When GaB2PAs2 [P3m1] is calculated with DFT-PBEsol, the theoretical band gap Eg is 0.5 eV.
When HfVN2 [R-3m] is calculated with PET-OMAD-S (machine-learned potential), the GH is 140.1 GPa, the VRH Young's modulus is 356.2 GPa, the elastic stiffness coefficient c11 is 440.8 GPa, the elastic stiffness coefficient c12 is 163.3 GPa, the elastic stiffness coefficient c13 is 193.3 GPa and the elastic stiffness coefficient c33 is 363.6 GPa.
We ran MACE-MPA-0 (machine-learned potential) on VNb2TaO8 [P2/m] and found that its K0 is 154 GPa.
When Al7PAs6 [R3m] is calculated with SevenNet-0 (machine-learned potential), the GH is 35.62 GPa, the VRH Young's modulus is 91.78 GPa, the elastic stiffness coefficient c11 is 126.2 GPa, the elastic stiffness coefficient c12 is 49.33 GPa, the elastic stiffness coefficient c13 is 42.88 GPa and the elastic stiffness coefficient c33 is 128.3 GPa.
When ordered Ta0.5Nb0.5Co2 [R-3m] (biaxially strained by +1.5% in the (0001) plane) is calculated with MACE-MPA-0 (machine-learned potential), the strain energy per atom is 5.813 meV per atom and the direction-averaged in-plane stress σip (positive for tension) is 4.793 GPa.
When Si2GeSn [P-4m2] is calculated with DFT-r2SCAN, the heat of formation is 0.1 eV atom⁻¹.
When Pt4S3Se3Te2 [Pm] is calculated with DFT (LDA), the DOS within ~0.4 eV of EF is 0.253 states/eV per atom.
When HfTaSiGe [Pmm2] is calculated with PET-OMAD-S (machine-learned potential) (remark: doubtful: it relaxed to a cell whose proportions differ from the given one's by over 8%), the minimum optical phonon frequency ω_min at the Γ point (imaginary modes negative) is 59.88 1/cm.
When CdI2-type MgI2 ((0001) plane strained biaxially by +2.4%, remaining dimensions unchanged) is calculated with HSE06@PBE, the theoretical band gap Eg is 4.3 eV.
We ran DFT-PBE on Cu3TeS3Cl [R3m] (biaxially strained by +1% in the (11-20) plane) and found that its cell length a is 7.483 angstrom, its c is 10.42 angstrom, its density is 4.476 g/cm^3, its average nearest-neighbour interatomic distance is 2.336 angstrom, its min. Cu–1NN distance is 2.292 angstrom and its longest center-to-vertex distance in the Cu coordination polyhedron is 2.477 angstrom. Measurements on unstrained Cu3TeS3Cl (R3m) find a = 7.361, c = 10.401 Å (293 K, diffraction).
When ordered Sc0.8In0.2N [C2/m] (biaxially strained by +1.6% in the (001) plane) is calculated with DFT-PBE, the average volume per atom is 12 Å^3/atom.
We ran DFT-PBEsol on InGaN2 [P-4m2] and found that its minimum optical phonon frequency ω_min at the Γ point (imaginary modes negative) is 145.7 1/cm.
We ran MACE-MPA-0 (machine-learned potential) on Hg3S2Se [Cm] and found that its K0 is 44 GPa.
When orthorhombic La2TiO5 is calculated with DFT-PBE, the average volume per atom is 16 Å^3/atom. Measurements on it find a volume of 15.32 Å³/atom (diffraction).
We ran GW (G0W0@PBE) on ZnTe (biaxially strained by +2% in the (001) plane) and found that its theoretical band gap Eg is 1.7 eV. When unstrained ZnTe (cubic, F-43m) is measured, the band gap is 2.26 eV (300 K).
When SrLa2SnO6 [P21/c] is calculated with HSE06@PBE, the theoretical lowest direct band-gap energy E_dir is 3.464 eV.
We ran AM05 on Ba3PBi [P-6m2] and found that its average volume per atom is 48 Å^3/atom.
When wolframite-type MnMoO4 [P2/c] is calculated with PBE+U, the maximum site-projected spin moment is 4.590 μ_B.
We ran DFT-r2SCAN on Fe2ReOsO8 [P2_1/m] and found that its theoretical gap between occupied and unoccupied bands at the sampled k-points (may overestimate the band gap, reported as 0 below 0.1 eV) is 0.00 eV.
When Co2Ru3Si10 [I4/mmm] is calculated with SevenNet-l3i5 (machine-learned potential) (remark: doubtful: it relaxed to a cell whose proportions differ from the given one's by over 8%; without LO-TO splitting), the maximum zone-center phonon frequency (no LO-TO splitting) is 414 1/cm.
We ran DFT-r2SCAN on a 2D slab of CuGaSeTe and found that its DOS within ~0.2 eV of EF is 0.575 states/eV per atom.
When TaRuSi [Ima2] (biaxially strained by +1% in the (001) plane) is calculated with SevenNet-0 (machine-learned potential), the average volume per atom is 15 Å^3/atom.
When Ba2ScTaO6 [Pmm2] is calculated with rSCAN (remark: doubtful: it includes the strain energy of another functional's geometry), the heat of formation is -3.4 eV atom⁻¹.
We ran rSCAN on MgAl [P4/mmm] and found that its DOS within ~0.2 eV of EF is 0.377 states/eV per atom and its avg. Fermi velocity vF is 12.14 10⁵ m/s.
When HgTe [P3_221] is calculated with r2SCAN+D4 (remark: doubtful: it includes the strain energy of another functional's geometry), the relative energy vs. the P3121 polymorph is -0.13 meV per atom.
We ran PBE+D3(BJ) on GaS [P6_3mc] and found that its heat of formation is -0.7 eV atom⁻¹. As measured, GaS (P63/mmc) has a formation enthalpy of -209.3 kJ/mol (298 K).
When Ba2CeTiO6 [P4/mmm] is calculated with DFT-PBEsol, the heat of formation is -3.2 eV atom⁻¹.
We ran GLLB-SC on SnS2 [I4/m] (+1.5% uniaxial strain along [001]) and found that its CBM effective mass is 0.20 m0.
We ran PW91 on CsCl-type LiAu and found that its DOS within ~0.2 eV of EF is 0.236 states/eV per atom and its avg. Fermi velocity vF is 11.16 10⁵ m/s.
We ran DFT-PBE on ordered NiSi0.75Ge0.25 [Pm] (biaxially strained by -3.6% in the (010) plane) and found that its average volume per atom is 12 Å^3/atom.
We ran DFT-PBEsol on Ba2TiRuO6 [P4/mmm] (-3% biaxial strain in the (001) plane, other dimensions held) and found that its magnetization M is 0.0 μ_B/atom.
We ran PET-OMat-S (machine-learned potential) on PrCu3C2 [P6/mmm] and found that its K0 is 144 GPa.